crystal, symmetry, system, method, computed lowest direct band-gap energy E_dir [eV], lab value
rock-salt SrS, Fm-3m, -, GW (G0W0@PBE), 4.469, "smallest direct gap 4.83 eV (NaCl structure, 2 K, at X)"
Rb2SBr3I3, R3m, -, PBE0@PBE, 2.456, -
ordered MoSe1.5Te0.5, Imm2, "under biaxial strain of +1.5% in the (010) plane, other dimensions fixed", vdW-DF2, 0.778, "MoSe1.5Te0.5 (alloy, P63/mmc): optical gap 1.42 eV (1 layer, photoluminescence peak)"
CsPbI3, Pm-3m, on the lattice of CsPbBr3, HSE06 hybrid DFT, 1.127, -
GaB2N2P, P3m1, -, HSE06@PBE, 1.694, -
zinc-blende ZnSe, F-43m, -3% biaxial strain in the (001) plane, GW (G0W0@PBEsol), 2.070, "unstrained ZnSe (cubic, F-43m): band gap 2.67 eV (300 K)"
ordered Ba0.5Sr0.5Ti0.5Hf0.5O3, I-4, "under biaxial strain of +2% in the (110) plane, other dimensions fixed", GGA-PBEsol, 2.396, -
ordered Al0.5Ga0.5N, P3m1, -, PBE0@PBE, 4.640, -
MgHgCl4, P-4m2, -, revPBE, 2.494, -
TiWO5, Pm, -, GGA-PBEsol, 1.639, -
Y2ScAlO6, P-6m2, -, AM05, 3.172, -
ZnSiN2, P3m1, at 3 GPa, r²SCAN0, 2.933, -
zinc metastannate, R3c, "under biaxial strain of -3.6% in the (0001) plane, other dimensions fixed", PBE0@PBE, 4.043, unstrained ZnSnO3 (R3c): band gap 3.4 eV
cristobalite-type boron phosphate, -, -, GW (G0W0@PBE), 10.57, -
lithium arsenide, P6_3/mmc, -, DFT-LDA, 1.933, -
LAO, Imma, -, GW (G0W0@PBE), 5.394, "LaAlO3 (perovskite, R-3c): band gap 5.6 eV"
YMgKH6, P3m1, -, rSCAN, 2.730, -
Sc3YIn4N8, P3m1, -3% (11-20) biaxial strain, r2SCAN meta-GGA, 1.113, -
LiAgIn2Se4, I-4, -, HSE06@PBE, 1.695, -
ordered Sn0.5Ge0.5S0.25Se0.75, Pm, -, HSE06@PBE, 1.500, -
SrZrO2Se, P4/mmm, -, GW (G0W0@PBEsol), 3.412, -
Ga3PAs2, Pmm2, +2% biaxial strain in the (100) plane, HSE06@PBE, 1.318, -
NbNO, I4_1md, -1% [110] uniaxial strain, GGA-PBEsol, 1.427, NbNO (P21/c): band gap 2.1 eV (film)
cubic boron phosphide, -, -1.5% (111) biaxial strain, PBE0, 4.797, "BP (F-43m): smallest direct gap 4.25 eV (film, photo- and electroreflectance)"
HfGeSi2O8, Pm, "under biaxial strain of +3% in the (010) plane, other dimensions fixed", optB86b-vdW, 1.840, -
ordered Ge0.5Si0.5O2, I4_1md, +0.5% [110] uniaxial strain, HSE06@PBE, 4.983, -
NbScP2Br2, Pm, -, HSE06 hybrid DFT, 1.473, -
CdSnO2, -, sheet, HSE06@PBE, 2.305, -
Bi2Sb2S3Se3, R3m, -, optB88-vdW, 0.339, -
rhombohedral BTO, -, -, GW (G0W0@PBEsol), 4.695, "BaTiO3 (tetragonal, P4mm): smallest direct gap 3.13 eV (single crystal, 298 K, from k^2 extrapolation, optical absorption edge)"
cubic aluminum antimonide, -, constrained to the GaSb lattice, GGA-PBE, 1.306, "unstrained AlSb (F-43m): smallest direct gap 2.22 eV (300 K, optical)"
GaN5O14, I-4, at 1.5 GPa, HSE06@PBE, 4.137, -